Calculated properties

* L10 NiCu (space group P4/mmm), -1% uniaxial strain along [110]: LDA mean transverse strain ε<sub>trans</sub> 0.428 %
* MgAgAs-type HoAuSn, +2% isotropic strain within the (001) plane: MACE-MPA-0 (machine-learned potential) volume 26 Å^3/atom; vs measured: unstrained HoAuSn (F-43m): volume 24.22 Å³/atom (diffraction)
* IrNiSi (space group F-43m, #216): r2SCAN calculated energy band gap 0.0 eV
* barium titanate (space group Amm2, #38), under biaxial strain of +2.4% in the (100) plane, other dimensions fixed: PBE (remark: without LO-TO splitting) top zone-centre optical mode 588 cm-1; vs measured: unstrained BaTiO3 (Amm2): highest zone-centre phonon 532 cm⁻¹ (Raman scattering)
* PtPdCo<sub>2</sub>Ge<sub>4</sub> (space group Pm, #6): PBE D<sub>calc</sub> 9.803 g/cm3, nearest-neighbor distance averaged over all atoms 2.422 Å, unit-cell edge length a 5.467 Å, unit cell dimension b 3.568 Å, unit cell dimension c 6.164 Å, β (conventional cell) 90.04 °
* cadmium sulfide (space group P-6m2, #187): SevenNet-0 (machine-learned potential) (remark: doubtful: it includes the strain energy of another functional's geometry) total energy per atom referenced to the wurtzite (B4) structure 257.4 meV/atom
* Ag<sub>2</sub>CdPb (space group F-43m, #216): LAK formation energy per atom 0.1 eV/atom
* ordered Zr<sub>0.4</sub>Ti<sub>0.6</sub>N (space group I4/mmm, #139), +0.75% isotropic strain within the (001) plane: PBEsol calculated energy band gap 0.0 eV
* Hg<sub>3</sub>S<sub>2</sub>Se (space group P3m1, #156): r2SCAN D<sub>calc</sub> 7.547 g/cm3, nearest-neighbor distance averaged over all atoms 2.587 Å, unit-cell edge length a 4.256 Å, unit cell dimension c 20.90 Å, mean bond length between the Hg site and its 4 nearest neighbours 2.609 Å
* Ag<sub>2</sub>PbSnS<sub>4</sub> (space group C2/m, #12): PBE D<sub>calc</sub> 6.488 g/cm3, nearest-neighbor distance averaged over all atoms 2.721 Å, unit-cell edge length a 12.78 Å, unit cell dimension b 3.933 Å, unit cell dimension c 6.946 Å, β (conventional cell) 100.9 °
* LiScSTe (space group Pmm2, #25), -2% isotropic strain within the (001) plane: PBEsol (remark: without LO-TO splitting) top zone-centre optical mode 438 cm-1
* CuRh2Se4 (space group Fd-3m), at 10 GPa: r2SCAN volume 18 Å^3/atom
* MoNi2Sn (space group Fm-3m), +1% biaxial strain in the (001) plane: PBE DOS within ~0.2 eV of E<sub>F</sub> 0.999 states/eV per atom, average Fermi velocity 2.331 10⁵ m/s, spin polarization near the Fermi level 36.26 %, maximum site-projected spin moment 0.838 Bohr magnetons
* Ru<sub>4</sub>IrCu<sub>3</sub>Al<sub>6</sub> (space group Amm2, #38): r2SCAN unit-cell edge length a 3.014 Å, unit cell dimension b 4.124 Å, unit cell dimension c 29.57 Å, D<sub>calc</sub> 8.574 g/cm3, nearest-neighbor distance averaged over all atoms 2.524 Å, minimum first-shell coordination distance d<sub>min</sub> of Al 2.443 Å
* Cd2AlIn3O8 (space group R-3m), +2.4% biaxial strain in the (0001) plane: PBE volume 14 Å^3/atom
* copper indium oxide (space group P6<sub>3</sub>/mmc, #194), fixed CuGaO<sub>2</sub> cell: HSEsol calculated energy band gap 2.3 eV
* Ge3SiC2 (space group P3m1): GFN1-xTB (tight binding) DOS within ~0.2 eV of E<sub>F</sub> 0.531 states/eV per atom
* wurtzite indium arsenide (space group P6<sub>3</sub>mc, #186): LDA formation energy per atom -0.2 eV/atom; vs measured: InAs (zincblende, F-43m): formation enthalpy -0.299 eV/atom (300 K)
* Ag<sub>5</sub>NiSn<sub>2</sub> (space group Pmm2, #25), [001] axis strained uniaxially by +1.6%: PET-OMat-S (machine-learned potential) volume 18 Å^3/atom
* PtCu (space group P4/mmm, #123), P = 9 GPa: PBEsol unit-cell edge length a 2.706 Å, unit cell dimension c 3.496 Å, D<sub>calc</sub> 16.78 g/cm3, nearest-neighbor distance averaged over all atoms 2.592 Å, minimum first-shell coordination distance d<sub>min</sub> of Pt 2.592 Å, distance from platinum to the furthest atom in its first coordination sphere 2.706 Å; vs measured: PtCu (hongshiite, R-3m) at ambient pressure: density 15.63 g/cm³
* Nb4VN5 (space group I4/m): SevenNet-l3i5 (machine-learned potential) (remark: without LO-TO splitting) top zone-centre optical mode 559 cm-1
* Y3PbC (space group Pm-3m), on the lattice of La3PbC: PET-MAD-S 1.6 (machine-learned potential) bulk modulus 40 GPa
* MgZnO2 (space group Cm): PBEsol unit-cell edge length a 16.86 Å, unit cell dimension b 3.266 Å, unit cell dimension c 5.160 Å, D<sub>calc</sub> 4.267 g/cm3, nearest-neighbor distance averaged over all atoms 1.969 Å, β (conventional cell) 90.01 °
* CuSiP<sub>2</sub> (space group I-42d, #122): PET-OMat-S (machine-learned potential) G<sub>H</sub> 14.54 GPa, VRH-averaged elastic modulus E 41.37 GPa, elastic stiffness constant C<sub>11</sub> 100.1 GPa, elastic stiffness constant C<sub>12</sub> 96.26 GPa, elastic stiffness constant C<sub>13</sub> 75.68 GPa, elastic stiffness constant C<sub>33</sub> 110.5 GPa